First-principles data

formula & space group & system & experiment & method & remark & result \\
\hline
TiSi & Cmmm, orthorhombic & $\mathrm{Ni_{Si}}$, 1 out of 16 & - & PBEsol & - & DOS within ~0.4 eV of E$_{F}$ 0.624 states/eV per atom \\
Sb$_{4}$S$_{3}$Te$_{3}$ & C2/m, monoclinic & - & - & LDA & - & V/N 27.0 Å^3/atom \\
Hf$_{8}$N$_{5}$ & P-4m2, tetragonal & $\mathrm{V_{N}}$[0] (site 4 of 4), N-rich case, periodic cell with 26 atoms & - & PET-MAD-S 1.6 (machine-learned potential) & - & E$_{form}$ 3.76 eV \\
alpha-MoSi$_{2}$ & I4/mmm, tetragonal & - & formation enthalpy -131.9 kJ/mol (tetragonal) & rVV10 & doubtful: it includes the strain energy of another functional's geometry & formation energy per atom -0.33 eV per atom \\
TiIrO4 & Cmmm & In substituting for Ir, 1 in 4 & - & PBEsol & - & substitutional energy -1.66 eV \\
BaCaRe$_{2}$H$_{18}$ & P-3m1, trigonal & - & - & PBEsol+SOC & - & hole effective mass (harmonic mean over directions) 0.556 m0 \\
HfTa$_{2}$C$_{3}$ & P-3m1, trigonal & $\mathrm{Ta_{Hf}}$[0], 24-atom supercell & - & AM05 & - & DOS within ~0.4 eV of E$_{F}$ 0.296 states/eV per atom \\
La$_{3}$BiSc$_{2}$Al$_{2}$O$_{12}$ & P-4, tetragonal & - & - & SevenNet-0 (machine-learned potential) & - & maximum zone-centre vibrational frequency of the computational cell 710.1 cm-1 \\
GaAlPSb & R3m, rhombohedral & (11-20) surface, thickness t = 8.2 Å & - & HSE06@PBE & - & E$_{vac}$ − E$_{CBM}$ 3.86 eV \\
wurtzite CdS & - & (11-20) surface, thickness t = 8.4 Å & CdS (P63mc): ionisation energy 7.26 eV (photoemission) & revPBE & - & valence band maximum below the vacuum level 6.11 eV \\
β-Si3N4 & P63/m & (0001) surface, 4.4 Å film & bulk Si3N4 (γ, spinel, Fd-3m): band gap 5.05 eV (direct) & PBE+D3(BJ) & - & calculated lowest direct band-gap energy E$_{dir}$ 1.255 eV \\
MgHgZnTe$_{3}$ & Imm2, orthorhombic & (100) surface, thickness t = 8.9 Å & - & GLLB-SC & - & calculated bandgap 2.31 eV \\